Calculated properties

HSE06 run on tetragonal La₂RhIn₄Pb₂ (I4/mmm, tetragonal), constrained to the La₂RhIn₄Ge₂ lattice finished: calculated energy band gap = 0.00 eV
LDA run on Mg2TaS3 (P-3m1) finished: calculated energy band gap = 0.00 eV
AM05 run on monoclinic Na₂AgBiS₄ (P2, monoclinic) finished: calculated energy band gap = 0.00 eV
evGW0@r²SCAN run on tetragonal MgZn₂HgS₄ (I4̄, tetragonal) finished: calculated energy band gap = 2.99 eV
HSE06 run on Mn16SnGe (C2/m), +3.6% uniaxial strain along [010] finished: calculated energy band gap = 0.00 eV
vdW-DF-cx run on orthorhombic ZrNb₂Ti₃Ge₂Si (Amm2, orthorhombic), ε_biax = +2.4% in the (010) plane, all other strains zero finished: calculated energy band gap = 0.00 eV
evGW@r²SCAN run on cubic cesium hexafluorogermanate (Cs₂GeF₆) (Fm3̄m, cubic) finished: calculated energy band gap = 12.09 eV
HSE06 run on trigonal ScAl₆BP₈ (P3m1, trigonal) finished: calculated energy band gap = 1.49 eV
HSE06 run on monoclinic indium bismuthide (InBi) (P2/m, monoclinic), P2/m-ordered, unlike-pair fraction 42% finished: calculated energy band gap = 0.00 eV
HSE03 run on Ti2Fe2Rh2SiAl (P-4m2) finished: calculated energy band gap = 0.00 eV
AM05+SOC run on cubic TiCuFeAl (F4̄3m, cubic) finished: calculated energy band gap = 0.00 eV
HSE06 run on monoclinic Os₃Pd₄ (C2/m, monoclinic), constrained to the Fe₃Pd₄ lattice finished: calculated energy band gap = 0.00 eV
HSE06 run on orthorhombic Ti₂MnPt₂CoAl₂ (C222, orthorhombic), P4̄m2 atomic arrangement finished: calculated energy band gap = 0.00 eV
HSE06 run on orthorhombic VPtGa (Cmcm, orthorhombic) finished: calculated energy band gap = 0.00 eV
LDA run on cubic NbCo₂Ir (Fm3̄m, cubic) finished: calculated energy band gap = 0.00 eV
HSE06 run on orthorhombic PdCo₂PtGe₂ (Amm2, orthorhombic) finished: calculated energy band gap = 0.00 eV
HSE06+D3 run on orthorhombic selenium (Se) (Cmme, orthorhombic) finished: calculated energy band gap = 1.37 eV [lab value: Se (grey (trigonal), P3121): band gap = 1.8 eV]
r2SCAN run on chalcopyrite copper aluminum ditelluride, ε_[100] = +1.6%, uniaxial finished: calculated energy band gap = 1.63 eV [lab value: unstrained CuAlTe2 (I-42d): band gap = 2.06 eV (approximate)]
MVS run on tetragonal Pd₄Cu₃Pb (I4/mmm, tetragonal) finished: calculated energy band gap = 0.00 eV
PBEsol+DMFT run on ZnTiH6 (R-3m) finished: calculated energy band gap = 0.00 eV
r2SCAN run on tetragonal Al₂SiO (I4̄2d, tetragonal) finished: calculated energy band gap = 0.00 eV
HSE06 run on rhombohedral Cs₂K₂ZnBi₂ (R3̄m, rhombohedral) finished: calculated energy band gap = 0.94 eV
optB88-vdW run on rhombohedral InGaTe₃ (R3m, rhombohedral) finished: calculated energy band gap = 0.00 eV
r2SCAN run on rhombohedral In₃GaAl₃P₇ (R3m, rhombohedral), ε_biax = +2% in the (0001) plane, all other strains zero finished: calculated energy band gap = 1.31 eV
HISS run on CuMn2Se4 (C2/m) finished: calculated energy band gap = 0.00 eV
HSE12s run on hexagonal Sc₃CoGa₃Ge₂ (P6̄2m, hexagonal), ε_[11̄00] = +1.5%, uniaxial finished: calculated energy band gap = 0.00 eV
HSEsol run on CoNi (Pnma) (remark: doubtful: it relaxed to a cell whose proportions differ from the given one's by over 8%) finished: calculated energy band gap = 0.00 eV
MS2 run on Pb2FeNbO6 (Fm-3m), on the lattice of Pb2AlNbO6 finished: calculated energy band gap = 0.00 eV [lab value: unstrained PbFe0.5Nb0.5O3 (perovskite, Cm): band gap = 2.67 eV (ceramic)]
LDA run on hexagonal ordered YAs₀.₅Sb₀.₅ (P6₃/mmc, hexagonal) finished: calculated energy band gap = 0.00 eV
LDA run on hexagonal VNbGe₂ (P6̄m2, hexagonal), at 5 GPa finished: calculated energy band gap = 0.00 eV
LDA run on tetragonal Ba₄Bi₂S (I4/mmm, tetragonal), at 3 GPa finished: calculated energy band gap = 0.39 eV
GW (G₀W₀@HSE06) run on monoclinic Cs₂SnBrCl₃I₂ (Cm, monoclinic) finished: calculated energy band gap = 3.59 eV